Calculated properties

compound, symmetry, system, method, remark, result, measured
Sr9Mg2Gd2Si10, "C2/m, No. 12", -, PBE+U, -, ΔHf -0.41 eV atom⁻¹, -
Li6CdZn, R-3m, -, MACE-MPA-0 (machine-learned potential), -, bulk modulus K 18 GPa, -
Ti3NiSi4, "Pm, No. 6", "+1.5% strain along [001], no Poisson relaxation", LDA, -, D(E) averaged from about 0.2 eV below to about 0.2 eV above EF 0.521 states/eV per atom; strain energy per atom 1.789 meV atom⁻¹; σ_uniaxial (tensile > 0) 2.557 GPa, -
W5Co3Pt2, "P4/mmm, No. 123", lattice fixed to that of Fe5Co3Pt2, PBEsol, -, D(E) averaged from about 0.2 eV below to about 0.2 eV above EF 1.127 states/eV per atom, -
Cd5S2Se2Te, "R-3m, No. 166", -, PBEsol, -, D(E) averaged from about 0.2 eV below to about 0.2 eV above EF 0.160 states/eV per atom, -
Mg3Zn3TeS2Se3, "P31m, No. 157", -, PET-OMat-S (machine-learned potential), -, lowest optical-branch frequency at the BZ center (negative for an imaginary mode) 53.22 cm⁻¹, -
W3MoS3Se5, "P3m1, No. 156", -3.6% equibiaxial strain in (0001), GFN1-xTB (tight binding), -, effective mass of electrons 0.75 mₑ, -
SrMg2Al2, "Cm, No. 8", -, PBE, -, density 2.430 g/cm3; average nearest-neighbour interatomic distance 2.893 angstrom; lattice constant a 13.38 angstrom; b-axis length 4.352 angstrom; c lattice constant 10.20 angstrom; lattice parameter β (conventional cell) 118.9 deg, -
TiSiC2, "P6_3mc, No. 186", -, PBEsol, -, mean atomic volume 11.7 A^3/atom, -
AuCoSn8, "C222, No. 21", -, PBE, -, mean atomic volume 25.0 A^3/atom, -
ordered Hf0.5Ti0.5Si2, "Amm2, No. 38", "+2% strain along [001], no Poisson relaxation", PBE, -, D(E) averaged from about 0.2 eV below to about 0.2 eV above EF 0.224 states/eV per atom, -
InGaSeTe, "P3m1, No. 156", -, PBE+D3(BJ), -, ΔHf -0.36 eV atom⁻¹, -
rhombohedral barium metatitanate, -, -1% equibiaxial strain in (0001), AM05, -, orientationally averaged effective hole mass (harmonic average) 1.165 mₑ; strain energy per atom 2.850 meV atom⁻¹; avg. in-plane stress (+ = tension) -3.302 GPa, -
Tm3CoAl5, R-3, -, PBE, -, ΔHf -0.37 eV atom⁻¹, -
AuZn3, "P-6m2, No. 187", -, AM05, -, D(E) averaged from about 0.2 eV below to about 0.2 eV above EF 0.215 states/eV per atom, -
theta-aluminum(III) oxide, -, uniaxially strained by +1.2% along [001], rigid-ion Morse (force field), -, mean atomic volume 8.9 A^3/atom, unstrained Al2O3 (C2/m): volume = 9.37 Å³/atom (diffraction)
K2SnSe3, "P-1, No. 2", -, PBEsol, -, lattice constant a 6.811 angstrom; b-axis length 7.561 angstrom; c lattice constant 8.670 angstrom; density 3.654 g/cm3; average nearest-neighbour interatomic distance 2.791 angstrom, "density = 3.53 g/cm³ (triclinic, single crystal, calculated from X-ray cell)"
D022 NbAl3, I4/mmm, -, PBE, -, lowest optical-branch frequency at the BZ center (negative for an imaginary mode) 161.1 cm⁻¹, -
ordered Ga0.5Al1.5O3, "R3, No. 146", uniaxially strained by -1% along [0001], AM05, -, calculated band gap Eg 4.47 eV, "Ga0.5Al1.5O3 (alloy, R-3c): band gap = 7.88 eV (film, XPS energy-loss onset)"
Na4Br3Cl, Pm-3m, at 1 GPa, PBEsol, -, lowest optical-branch frequency at the BZ center (negative for an imaginary mode) 53.07 cm⁻¹; direction-averaged optical dielectric constant 2.885; n∞ (orientational average) 1.699; double refraction (ne − no) 0.000, -
Pd3Ni3GeSi2, "P-6, No. 174", "(0001)-plane biaxial strain: -3%, cell clamped out of plane", PBE, -, D(E) averaged from about 0.2 eV below to about 0.2 eV above EF 0.238 states/eV per atom, -
NaLiTaNbO6, "R3, No. 146", +1.5% equibiaxial strain in (0001), HSE06@PBE, -, calculated minimum direct band gap 5.006 eV, -
Ga5AlSb6, "P3m1, No. 156", external pressure of 6 GPa, r²SCAN, -, mean atomic volume 26.5 A^3/atom, -
Mg2SnSiO6, "R3, No. 146", +1.5% equibiaxial strain in (0001), SevenNet-0 (machine-learned potential), -, mean atomic volume 10.6 A^3/atom, -
WCrO6, "P4/mmm, No. 123", -, PET-OMat-S (machine-learned potential), -, shear modulus (VRH average) 98.55 GPa; modulus of elasticity (Hill average) 239.9 GPa; elastic stiffness c11 441.5 GPa; elastic stiffness c12 15.34 GPa; elastic stiffness c13 0.80 GPa; elastic stiffness c33 361.8 GPa, -
CdSiCS, "P3m1, No. 156", uniaxially strained by -0.5% along [0001], SevenNet-0 (machine-learned potential), without LO-TO splitting, top zone-centre optical mode 673 cm⁻¹, -
Mo6CoPt, "Pm-3, No. 200", -, MACE-MPA-0 (machine-learned potential), -, ΔHf -0.02 eV atom⁻¹, -
Cd6S2SeTe3, Cm, -2% biaxial strain in the (001) plane, HSE06@PBE, -, calculated band gap Eg 1.30 eV, -
HfZrN2, P4/mmm, -, PET-OMat-S (machine-learned potential), -, mean atomic volume 11.9 A^3/atom, -
zinc pyroarsenate, "C2/m, No. 12", uniaxially strained by +1% along [010], r²SCAN, -, lattice constant a 6.629 angstrom; b-axis length 8.567 angstrom; c lattice constant 4.788 angstrom; density 4.949 g/cm3; average nearest-neighbour interatomic distance 1.752 angstrom; shortest center-to-vertex distance in the O coordination polyhedron 1.685 angstrom, -
CdPtCl6, "R-3, No. 148", -, PBEsol, doubtful, orientationally averaged effective hole mass (harmonic average) 1.892 mₑ, -
AsSbSeTe2, -, "sheet, +6% biaxial strain in its plane", PBEsol, -, E_vac − E_VBM 5.31 eV, -